DFT results

GW (G0W0 from r2SCAN) predicts that chalcopyrite-type zinc tin diphosphide has a computed max. energy gap near EF of 1.567 eV and a computed E_gap (HOMO-LUMO) of 1.567 eV. In the lab, it shows a band gap of 1.45 eV (chalcopyrite).
hybrid DFT (HSE06) gives a cadmium-for-indium substitution in HInO₂ (space group P2₁3, no. 198) (1 in 8) a computed max. energy gap near EF of 2.665 eV, a computed E_gap (HOMO-LUMO) of 0.000 eV, a total spin magnetic moment of the cell of 1 Bohr magnetons and a highest spin magnetic moment among all atomic sites of 0.172 Bohr magnetons. Experimentally, HInO2 (Pmn21) has an optical gap of 3.7 eV (at an unstated temperature, by diffuse reflectance, on a powder).